We ran DFT (PBEsol) on Li₂CdSnS₄ [I-42m, tetragonal] and found that its V/N is 22.2 A^3/atom. When Li2CdSnS4 (Pmn21) is measured, the volume is 22.48 Å³/atom (296 K, diffraction).